First-principles data

Q: What does PET-OMat-S (machine-learned potential) give for HfV [P-6m2]?
A: The single-crystal elastic constant C44 is 16.77 GPa and the Hill-averaged Poisson ratio is 0.465.

Task: estimate the PBE+U result for NaPdVF6 [P31c].
Answer: cell volume per atom 13.3 Å³ per atom

Q: What does PBE give for Pd2Pt2GeSi3 [Pm]?
A: The E_f is -0.58 eV atom⁻¹.

Task: estimate the rev-vdW-DF2 result for sulfur (S) [P3_221] (+1.5% equibiaxial strain in (0001)).
Answer: electron effective mass 0.63 mₑ

Task: estimate the PBEsol result for MnTe [P63/mmc] (-0.5% biaxial strain in the (0001) plane).
Answer: ⟨vF⟩ 3.157 10⁵ m/s, highest spin moment of any atom 3.557 μB, strain energy Es 0.431 meV/atom and mean in-plane stress σ∥ (positive = tensile) -0.357 GPa
Measurements on MnTe (P63/mmc) find an ordered moment of 4.62 μB (for Mn, at 2 K, by neutron diffraction, on a single crystal).

Q: What does LDA give for NbSeTe [P-6m2]?
A: The density of electronic states g(E) within roughly 0.2 eV on either side of the Fermi level is 1.067 states/eV per atom.

Task: estimate the PBE result for TiTaAl2 [P4/mmm].
Answer: cell volume per atom 16.4 Å³ per atom

Task: estimate the MS2 result for PbSrZr2O6 [Cmmm] (remark: doubtful: it includes the strain energy of another functional's geometry).
Answer: E_f -3.04 eV atom⁻¹

Q: What does PBE give for SnGe2O6 [C2] (+2% equibiaxial strain in (010))?
A: The electron effective mass is 0.43 mₑ.

Q: What does rev-vdW-DF2 give for Sn2AsI [Pmc2_1] (-2.4% strain along the [001] axis, no transverse cell relaxation)?
A: The mean NN distance is 2.821 Å, the smallest first-neighbour distance of arsenic is 2.651 Å and the longest As bond length in the first coordination shell is 2.788 Å.

Q: What does PET-MAD-S 1.6 (machine-learned potential) give for Cd3ZnSe4 [P3m1] (under uniaxial strain of +4.5% in the [11-20] direction)?
A: The strain energy Es is 7.662 meV/atom and the uniaxial stress σ (positive in tension) is 1.969 GPa.

Q: What does PBE give for sodium hexafluorophosphate (NaPF6) [Fm-3m] (remark: doubtful)?
A: The orientationally averaged effective hole mass (harmonic average) is 6.864 mₑ.

Task: estimate the vdW-DF2 result for hcp titanium (remark: without LO-TO splitting).
Answer: highest Γ-point phonon frequency 183 cm⁻¹

Q: What does Stillinger-Weber (force field) give for Zn6STe5 [P-4m2]?
A: The arithmetic mean of the Voigt and Reuss shear moduli is 23.75 GPa, the Young's modulus E in the Hill approximation is 63.17 GPa, the single-crystal elastic constant C11 is 98.93 GPa, the single-crystal elastic constant C12 is 41.82 GPa, the single-crystal elastic constant C13 is 48.53 GPa and the single-crystal elastic constant C33 is 82.39 GPa.

Task: estimate the HSE06 result for ThHf2O6 [C2/c] (using the ThTi2O6 cell parameters).
Answer: calculated VBM–CBM gap 6.25 eV

Q: What does PBEsol give for Cs3NiF5 [P4/mbm] (remark: doubtful: it includes the strain energy of another functional's geometry)?
A: The E_f is -2.35 eV atom⁻¹.